DFT results

PBE run on orthorhombic CrVO4 (Cmmm), started as Cmmm finished: N(E) within ~0.2 eV of EF = 0.359 states/eV per atom, spin polarization P close to the Fermi level = 98.38 %, largest atomic spin magnetic moment = 1.940 μB [measured: CrVO4 (Cmcm): ordered moment = 2.1 μB (for Cr, 4.2 K)]
MS2 run on cubic perovskite SrFeO3 finished: N(E) within ~0.2 eV of EF = 0.214 states/eV per atom, spin polarization P close to the Fermi level = -30.36 %
WC run on tetragonal YScIn2N4 (P4/mmm) finished: N(E) within ~0.2 eV of EF = 0.008 states/eV per atom
PBE run on monoclinic In2Sn5 (C2/m), +2% uniaxial strain along [100] finished: N(E) within ~0.2 eV of EF = 0.510 states/eV per atom
rev-vdW-DF2 run on 1T-TiTe2 (P-3m1) finished: N(E) within ~0.2 eV of EF = 0.502 states/eV per atom, Fermi velocity averaged over the Fermi surface = 4.143 10⁵ m/s
PBEsol run on InScMn2O6 (P-3m1), -1.2% biaxial strain in the (0001) plane finished: N(E) within ~0.2 eV of EF = 0.140 states/eV per atom, spin polarization P close to the Fermi level = -32.50 %, largest atomic spin magnetic moment = 3.355 μB, E_strained − E_unstrained = 3.306 meV/atom, mean in-plane stress (negative in compression) = -3.940 GPa
r2SCAN run on trigonal ZrReS3Te (P3m1) finished: N(E) within ~0.2 eV of EF = 0.798 states/eV per atom
RPBE run on WCoNiSi6 (P3m1), at 2.5 GPa finished: N(E) within ~0.2 eV of EF = 0.274 states/eV per atom
LDA run on hexagonal Zr2NCl (P-6m2) finished: N(E) within ~0.2 eV of EF = 0.369 states/eV per atom, Fermi velocity averaged over the Fermi surface = 3.957 10⁵ m/s
PBE run on hexagonal ordered Ba0.5Ca0.5VO3 (P-6m2), on the lattice of BaCaMn2O6 finished: N(E) within ~0.2 eV of EF = 0.484 states/eV per atom, spin polarization P close to the Fermi level = 78.42 %, largest atomic spin magnetic moment = 0.512 μB
PBEsol run on tetragonal RuPt (P4/mmm), +1.6% biaxial strain in the (001) plane, other dimensions held finished: N(E) within ~0.2 eV of EF = 1.418 states/eV per atom, Fermi velocity averaged over the Fermi surface = 4.583 10⁵ m/s, E_strained − E_unstrained = 15.28 meV/atom, mean in-plane stress (negative in compression) = 10.40 GPa
PBE run on tetragonal Ag2CuTi (P4/mmm), at 16 GPa finished: N(E) within ~0.2 eV of EF = 1.830 states/eV per atom, largest atomic spin magnetic moment = 0.000 μB
WC run on tetragonal AlSb (P4/mmm), on the lattice of GaSb finished: N(E) within ~0.2 eV of EF = 0.500 states/eV per atom
PBEsol run on tetragonal LaNi2P2 (I4/mmm) finished: N(E) within ~0.2 eV of EF = 0.363 states/eV per atom, free-carrier plasma energy averaged over all directions = 4.069 eV, ħω_p,ab = 3.874 eV, c-axis unscreened plasma energy = 4.435 eV, ρ × λ (directional average) = 14.99 10⁻¹⁶ Ω m², resistivity–mean free path product in the basal plane = 16.64 10⁻¹⁶ Ω m²
vdW-DF-cx run on cubic ZrF (Fm-3m), at 10 GPa finished: N(E) within ~0.2 eV of EF = 0.791 states/eV per atom, Fermi velocity averaged over the Fermi surface = 5.683 10⁵ m/s
LDA run on Ba2Ti2N3F3 (Cm) finished: N(E) within ~0.2 eV of EF = 0.265 states/eV per atom
rev-vdW-DF2 run on AuInSi (I4mm), on the lattice of CuInSi finished: N(E) within ~0.2 eV of EF = 0.376 states/eV per atom, Fermi velocity averaged over the Fermi surface = 11.13 10⁵ m/s
PBE run on ZrPt2NiSi4 (Pm) finished: N(E) within ~0.2 eV of EF = 0.550 states/eV per atom
PBE run on cubic NaPb (Pm-3m) finished: N(E) within ~0.2 eV of EF = 0.448 states/eV per atom, Fermi velocity averaged over the Fermi surface = 11.19 10⁵ m/s, Hill shear modulus = 8.42 GPa, polycrystalline Young's modulus (Hill) = 22.60 GPa, C11 = 26.51 GPa, C12 = 22.49 GPa
LDA (VWN) run on orthorhombic NiFe (Pmmn) finished: N(E) within ~0.2 eV of EF = 1.008 states/eV per atom, Fermi velocity averaged over the Fermi surface = 2.545 10⁵ m/s, spin polarization P close to the Fermi level = -32.90 %, largest atomic spin magnetic moment = 2.436 μB [measured: Fe0.5Ni0.5 (alloy, Fm-3m): ordered moment = 2.54 μB (single crystal, for Fe, 300 K, disordered, neutron scattering)]
PBEsol run on ZrVWC2 (R3m), +1.2% biaxial strain in the (0001) plane (remark: doubtful: the k-mesh, or the interpolation on it, may be too coarse) finished: N(E) within ~0.2 eV of EF = 0.322 states/eV per atom
PBE run on L12 Ni3Fe, -0.5% uniaxial strain along [001] finished: N(E) within ~0.2 eV of EF = 0.722 states/eV per atom, spin polarization P close to the Fermi level = -57.63 %, largest atomic spin magnetic moment = 2.814 μB [measured: unstrained Fe0.25Ni0.75 (Pm-3m): ordered moment = 3.1 μB (single crystal, for Fe, 300 K, atomically ordered, neutron scattering)]
vdW-DF run on monoclinic ordered Ta0.25Nb0.75As0.25P0.75 (Cm) (remark: doubtful) finished: N(E) within ~0.2 eV of EF = 0.144 states/eV per atom
LDA run on TaNbCN (P4/mmm), +2.4% biaxial strain in the (001) plane finished: N(E) within ~0.2 eV of EF = 0.421 states/eV per atom, Fermi velocity averaged over the Fermi surface = 8.462 10⁵ m/s
PBEsol run on face-centered cubic Pd finished: N(E) within ~0.2 eV of EF = 2.120 states/eV per atom, Fermi velocity averaged over the Fermi surface = 2.955 10⁵ m/s, Hill shear modulus = 52.40 GPa, polycrystalline Young's modulus (Hill) = 144.8 GPa, C11 = 245.5 GPa, C12 = 183.4 GPa [measured: shear modulus = 43.5 GPa (fcc), Young's modulus = 121 GPa (fcc, 293 K, dynamic), C11 = 226.2 GPa (280 K), C12 = 176 GPa (cubic, single crystal, 298 K, adiabatic)]
PBE run on hexagonal LaCrGe3 (P6_3/mmc), +3% biaxial strain in the (11-20) plane finished: N(E) within ~0.2 eV of EF = 0.484 states/eV per atom, spin polarization P close to the Fermi level = -14.38 %, largest atomic spin magnetic moment = 1.664 μB, E_strained − E_unstrained = 18.66 meV/atom, mean in-plane stress (negative in compression) = 4.837 GPa [measured: unstrained LaCrGe3 (P63/mmc): ordered moment = 1.22 μB (for Cr, by neutron diffraction)]
PBE+D3(BJ) run on trigonal WNbS3Se (P3m1) finished: N(E) within ~0.2 eV of EF = 0.451 states/eV per atom
PBEsol run on L12 Pt3In (Pm-3m) finished: N(E) within ~0.2 eV of EF = 0.742 states/eV per atom, Fermi velocity averaged over the Fermi surface = 3.960 10⁵ m/s, free-carrier plasma energy averaged over all directions = 4.954 eV, ρ × λ (directional average) = 9.366 10⁻¹⁶ Ω m²
PW91 run on Cr3Si-type Nb3Si, at 2 GPa finished: N(E) within ~0.2 eV of EF = 1.321 states/eV per atom
PBE run on orthorhombic TiTaNbN3 (Imm2), +1% uniaxial strain along [010] finished: N(E) within ~0.2 eV of EF = 0.429 states/eV per atom, E_strained − E_unstrained = 1.773 meV/atom, uniaxial stress (tension positive) = 5.932 GPa
PBEsol run on LiGa (Fd-3m) (remark: doubtful) finished: N(E) within ~0.2 eV of EF = 0.139 states/eV per atom, free-carrier plasma energy averaged over all directions = 3.041 eV, ρ × λ (directional average) = 38.24 10⁻¹⁶ Ω m²
PBEsol run on RhNiAl2 (P4/mmm), +1.2% uniaxial strain along [001] finished: N(E) within ~0.2 eV of EF = 0.412 states/eV per atom, Fermi velocity averaged over the Fermi surface = 4.724 10⁵ m/s, E_strained − E_unstrained = 0.574 meV/atom, uniaxial stress (tension positive) = 1.358 GPa